Simulation summary

Crystal & Space group & Case & Method & Remark & Result & experimental value \\
\hline
cubic Lu$_2$ZnS$_4$ & Fd-3m, No. 227 & - & HSE06@PBE & - & calculated band gap 1.7 eV & Lu2ZnS4 (olivine type, Pnma): band gap 3.7 eV \\
tetragonal LaB$_2$C$_2$ & P4/mbm, No. 127 & - & LDA & - & calculated band gap 0.0 eV & - \\
tetragonal NbZrCN & P4/mmm, No. 123 & pressurized to 8 GPa & GGA-PBEsol & - & change in volume -2.578 % & - \\
orthorhombic Al$_4$O$_5$ & Cmcm, No. 63 & - & MACE-MPA-0 (machine-learned potential) & - & volume 10 Å³ per atom & - \\
ZrSiGeO6 & P2 & - & rigid-ion Morse (force field) & - & lowest optical phonon at the zone centre (negative if imaginary) -38.61 cm⁻¹ & - \\
trigonal Zn$_4$S$_3$Se & P3m1, No. 156 & under biaxial strain of +2% in the (0001) plane & PBE0@PBE & - & calculated band gap 3.2 eV & - \\
high-temperature tetragonal La$_2$CuO$_4$ & - & - & r²SCAN & - & volume 13 Å³ per atom & La2CuO4 (Cmce): volume 13.58 Å³/atom (diffraction) \\
rhombohedral TaMoC$_2$ & R-3m, No. 166 & - & GGA-PBEsol & - & density of states at the Fermi level 0.432 states/eV per atom; mean Fermi velocity 6.197 10⁵ m/s & - \\
tetragonal TiSiO$_4$ & I4$_1$md, No. 109 & - & GGA-PBEsol & - & volume 9 Å³ per atom & - \\
tetragonal Ba$_3$TiO$_5$ & I4/mcm, No. 140 & - & GGA-PBE & - & volume 18 Å³ per atom & - \\
rhombohedral YLuPBi & R3m, No. 160 & - & MACE-MPA-0 (machine-learned potential) & - & lowest optical phonon at the zone centre (negative if imaginary) 87.96 cm⁻¹ & - \\
Ru3Rh & Pm-3m & +1% biaxial strain in the (110) plane & GGA-PBEsol & - & volume 14 Å³ per atom & - \\
orthorhombic W$_3$MoTe$_8$ & Pmm2, No. 25 & - & GGA-PBE & doubtful & hole mass (harmonic mean over directions) 1.131 m_e & - \\
orthorhombic LiMnRhO$_4$ & Imma, No. 74 & uniaxially strained by -2% along [100] & PBE+U & - & largest spin moment on one atom 3.002 μB & - \\
monoclinic HfSSe & P2$_1$/m, No. 11 & +1.6% [001] uniaxial strain, lateral dimensions fixed & LDA & - & energy relative to the unstrained cell 1.858 meV/atom; uniaxial stress, positive in tension 2.100 GPa & - \\
NaLaZr2O6 & I-42m & - & AM05 & - & calculated band gap 3.7 eV & - \\
cubic Cs$_2$LiIrC$_6$N$_6$ & Fm-3m, No. 225 & under biaxial strain of +3.6% in the (001) plane & HSE06@PBE & - & calculated smallest direct gap 6.893 eV & - \\
beta-Ge$_3$N$_4$ & - & under biaxial strain of +0.5% in the (0001) plane & GGA-PBEsol & - & strain normal to the (0001) plane -0.225 % & - \\
Mo3Ni3C & Fd-3m & - & GGA-PBE & - & formation energy -0.1 eV per atom & - \\
trigonal TaNbP$_2$ & P3m1, No. 156 & - & PET-OMAD-S (machine-learned potential) & - & bulk modulus 178 GPa & - \\
W$_3$S$_4$Se$_2$ & - & sheet & GGA-PBE & - & electron affinity 3.6 eV & - \\
trigonal WMoSe$_2$Te$_2$ & P3m1, No. 156 & - & optB88-vdW & - & hole mass (harmonic mean over directions) 1.105 m_e & - \\
hexagonal Lu$_2$ZrN$_2$S$_2$ & P-6m2, No. 187 & - & rSCAN & doubtful: it includes the strain energy of another functional's geometry & formation energy -1.8 eV per atom & - \\
monoclinic WMo$_3$O$_{12}$ & Pm, No. 6 & [100]–[001] shear strain: +0.75% & rev-vdW-DF2 & - & mean distance to the nearest neighbour 1.778 Å; shortest distance from Mo to its first shell of neighbours 1.680 Å; longest distance from Mo to its first shell of neighbours 2.130 Å & - \\